Simulation summary

Formula; Symmetry; System; Theory; Remark; Result; expt.
(11-20)-oriented CdGeN2 surface; No. 156; 9.8 Å thick film; DFT-PBEsol; -; ionization potential 5.0 eV; -
Ga3P2As; No. 156; -; DFT-PBEsol; doubtful: it includes the strain energy of another functional's geometry; formation energy -0.3 eV/atom; -
GaAlPSb; R3m; O substituting for P, 1 in 7; DFT-r2SCAN; -; density of states within about 0.4 eV of the Fermi level 0.117 states/eV per atom; -
Al2PAs; No. 160; neutral arsenic vacancy (V(As)), in-plane biaxial strain of +4.5%, (0001) orientation (pseudocubic {111}), 28-atom simulation cell; r²SCAN+D3(BJ); -; "net spin moment of the cell 1 μB; largest spin moment on one atom 0.067 μB"; -
Sb4Se3Te3; C2/m; -; HSEsol; -; calculated band gap 0.2 eV; Sb2Se1.5Te1.5 (alloy): optical gap 0.09 eV (optical properties)
(110)-oriented VMnN surface; No. 109; 4.2 Å thick film; DFT-PBE; doubtful; magnetic moment 0.5 μB/atom; -
Al3GaN4; No. 221; -; DFT-PBE; -; "calculated widest gap near the Fermi level 1.867 eV; calculated gap between filled and empty levels 1.867 eV"; Al0.75Ga0.25N (alloy, wurtzite, P63mc): band gap 5.25 eV (film, 300 K, deep-UV photoluminescence)
CdI2-type HfS2; -; isolated sheet, number of layers: 1; DFT-r2SCAN; -; ionization potential 6.7 eV; -
CdI2-type PtSe2; -; -; DFT-PBE; -; density of states within about 0.2 eV of the Fermi level 0.243 states/eV per atom; -
θ-TaN; P-6m2; neutral N vacancy, under -1% of biaxial strain in the (0001) plane, 36-atom cell, Ta-rich; PET-OMat-S (machine-learned potential); -; formation energy 1.4 eV; -
(101)-oriented L10 PdPt surface; No. 123; 11.4 Å thick film; EAM (force field); -; surface energy 1.9 J/m2; -
(11-20)-oriented Cd3SSeTe surface; No. 156; 8.8 Å thick film; PBE+D3(BJ); doubtful: it includes the strain energy of another functional's geometry; surface energy 0.5 J/m2; -
HfZr3O8; I-42m; N substituting for O (next to 1 Hf and 1 Zr), 1 in 16; DFT-PBE; -; substitution energy 5.5 eV; -
HfTi2TaNb2N6; Pmm2; -; DFT-r2SCAN; -; formation energy -1.5 eV/atom; -
GdTh2Fe9; No. 160; -; DFT-r2SCAN; -; magnetic moment 2.2 μB/atom; -
Ge3SSeTe; No. 156; -; DFT-PBEsol; -; "lattice constant a 3.953 Å; lattice constant c 9.845 Å"; -
NaLaZn4P4; No. 10; -; DFT (LDA); doubtful: the gap is so narrow that the bands may be inverted; hole mass (harmonic mean over directions) 0.241 m_e; -
NbW2MoSi8; P2/m; -; DFT (LDA); -; "lattice constant a 6.395 Å; lattice constant b 3.195 Å; lattice constant c 8.492 Å"; -
SnGe4Si; No. 156; arsenic-on-germanium substitution (As(Ge)) (site 7 of 8), 1 in every 24 substituted; DFT-PBE; -; "lattice constant a 4.167 Å; lattice constant c 20.31 Å; mean distance from the doped site to its 4 nearest neighbours 2.567 Å; change in volume per atom 0.946 %"; -
ScAlCS; No. 25; neutral aluminum-on-scandium antisite (Al(Sc)), 32 atoms per supercell; DFT-PBE; doubtful: the result may have an error that comes from the set-up or the analysis; mean outward shift of the defect site's first shell of neighbours -0.106 Å; -
(010)-oriented HfWCo2Si2 surface; No. 26; 21.2 Å thick film; DFT (LDA); -; calculated band gap 0.0 eV; -
Zr3SSe5; No. 8; -; HSE06@PBE; -; calculated band gap 1.0 eV; -
Ti5V3Si8; Cmmm; neutral Ti vacancy (site 1 of 3), 32-atom cell, from the pure elements; PET-OMAD-S (machine-learned potential); -; formation energy 1.4 eV; -
PtNiSi2; -; (010)-oriented film, approximately 12 Å thick, indexed in the unit cell of the ordered structure; DFT-PBE; -; density of states within about 0.2 eV of the Fermi level 0.489 states/eV per atom; -
CsRbSnClI5; No. 44; -; DFT-PBE; -; volume 46 Å³/atom; -
α-AlF3; R-3c; -; DFT (LDA); -; "calculated widest gap near the Fermi level 7.819 eV; calculated gap between filled and empty levels 7.819 eV"; band gap 11.0 eV (approximate value)
CsAgO; I4/mmm; -; SevenNet-l3i5 (machine-learned potential); -; volume 29 Å³/atom; volume 26.96 Å³/atom (diffraction)
AlN; No. 216; germanium-on-aluminum substitution (Ge(Al)), x_Ge = 12.5%; DFT-PBE; -; "calculated widest gap near the Fermi level 3.231 eV; calculated gap between filled and empty levels 0.000 eV"; undoped AlN (zincblende, F-43m): band gap 5.4 eV (indirect)
cooperite (PtS); -; (101) surface, 18.3 Å thick film; DFT-PBEsol; -; calculated smallest direct gap 0.216 eV; PtS (tetragonal, B17, P42/mmc): band gap 0.64 eV (polycrystal, thermal gap, p-type)
Na2TaNbO6; No. 99; -; DFT-r2SCAN; doubtful: it includes the strain energy of another functional's geometry; formation energy -2.8 eV/atom; -
Hf2ZrSSe5; Cm; -; PET-OMat-S (machine-learned potential); doubtful: it includes the strain energy of another functional's geometry; formation energy -1.4 eV/atom; -
rocksalt HfC; -; neutral hafnium interstitial (Hf(i)), 32 atoms per supercell; DFT-r2SCAN; -; density of states within about 0.4 eV of the Fermi level 0.203 states/eV per atom; -